First-principles data

Sc2TiSiC (P4/mmm) by r2SCAN (remark: without LO-TO splitting) → highest-frequency Γ mode without LO–TO splitting 629 cm^-1
Tl3PS3 (R3m) by r2SCAN → direction-averaged hole mass m<sub>h</sub> (harmonic mean) 0.672 mₑ
RhAl (P4/mmm) by MACE-MPA-0 (machine-learned potential) → formation energy per atom -1.1 eV per atom [experimental value: RhAl (Pm-3m): formation enthalpy -212.7 kJ/mol (powder, direct synthesis calorimetry)]
Li<sub>2</sub>ThSnSe<sub>4</sub> (P2/m), under biaxial strain of -1% in the (001) plane by PBEsol (remark: doubtful) → static dielectric constant ε<sub>0</sub> 32
ZrO<sub>2</sub> (P4<sub>2</sub>/nmc) by HSE06 → computed band gap E<sub>g</sub> 5.7 eV [experimental value: band gap 5.8 eV (tetragonal)]
LiBaSb (P6<sub>3</sub>/mmc) by PBEsol → volume 31 Å3/atom [experimental value: volume 31.22 Å³/atom (293 K, diffraction)]
MnPd<sub>5</sub>P (P4/mmm) by r2SCAN → volume 15 Å3/atom
TaMo<sub>5</sub> (Cmmm), under biaxial strain of +2% in the (001) plane by EAM (force field) → volume 16 Å3/atom
Ti<sub>10</sub>PbSi (C2/m) by SevenNet-0 (machine-learned potential) (remark: doubtful: it relaxed to a cell whose proportions differ from the given one's by over 8%; without LO-TO splitting) → highest-frequency Γ mode without LO–TO splitting 245 cm^-1
LaAu<sub>5</sub> (P6/mmm) by vdW-DF3-opt1 → density of states N(E) averaged over approximately E<sub>F</sub> ± 0.2 eV 0.521 states/eV per atom
Cs<sub>3</sub>Au<sub>2</sub>Br (Immm), under 4 GPa pressure by r2SCANh → computed band gap E<sub>g</sub> 2.2 eV
Al<sub>3</sub>As<sub>2</sub>Sb (I-4m2) by PBEsol → C<sub>13</sub> 48.95 GPa, C<sub>33</sub> 95.62 GPa, C<sub>44</sub> 44.81 GPa, Poisson's ratio (Voigt–Reuss–Hill average) 0.271, empirically estimated Vickers hardness 5.321 GPa, longitudinal wave velocity of the polycrystalline aggregate 5.343 km/s